formula, space group, case, functional, remark, calculated band gap [eV], experiment
RbNiBr3, P63/mmc, "(10-10) surface, 12.5 Å film", optPBE-vdW, not the ground state, 0.79, -
V4Pt5Au(110), #123, 7.6 Å film, r²SCAN+SOC, -, 0.00, -
Sc5SeS5(100), #12, 16.4 Å film, HISS, -, 0.00, -
Mg2Pb2SnS5(11-20), #166, 3.9 Å film, HSE, -, 2.90, -
VCr2Pt8, Immm, "(001) surface, 17.3 Å film", LDA, -, 0.00, -
RuSnSe(100), #14, 11.8 Å film, HSE, -, 0.20, -
BaZnGe3, #107, -, r²SCAN, -, 0.00, -
Ta2Mo3S5Se5, #8, "2D slab, 2 layers", SG4, -, 0.00, -
NbRu3(0001), #194, 6.5 Å film, GGA-PBEsol, -, 0.00, "bulk NbRu3 (phase not stated): band gap = 0 eV (a metal, no gap)"
ScZr2Bi, Cmcm, "(001) surface, 4.3 Å film", HSE, -, 0.00, -
Ta5Fe(110), #123, 6.7 Å film, HSE, -, 0.00, -
monoclinic Cu2SiS3, -, -, HSEsol, -, 2.41, band gap = 2.56 eV (powder)
Ni2CuAl5(11-20), #160, 4.2 Å film, HSE, -, 0.00, -
RuCo2PtAl4, R-3m, "(11-20) surface, 6.2 Å film", HSE, -, 0.00, -
Pd3Te, #82, -, GGA-PBEsol, -, 0.00, "Pd3Te (phase not stated): band gap = 0 eV (a metal, no gap)"
Ti3Rh2Pd, P4/mmm, "(101) surface, 11.2 Å film", r²SCAN+rVV10, -, 0.00, -
ScNiAl2, -, "(001)-oriented film, about 13 Å thick", HISS, -, 0.00, -
Cs2PoCl2Br4, I4/mmm, "(101) surface, 12.5 Å film", GGA-PBEsol, -, 2.69, -
V2S, #129, -, HSE06+D3(BJ), -, 0.00, -
PtAg2, P2/m, -, HISS, -, 0.00, -
Pt3Sn2SeS9, #8, -, r²SCAN+D3(BJ), -, 1.20, -
FeMoCo16, #12, -, HISS, -, 0.00, -
Ba2CuO3, Immm, "(100) surface, 9.4 Å film", HSE, -, 0.00, -
BaBiS2F(100), #129, 10.3 Å film, GGA-PBEsol, doubtful: the gap is so narrow that the bands may be crossed or inverted, 0.14, -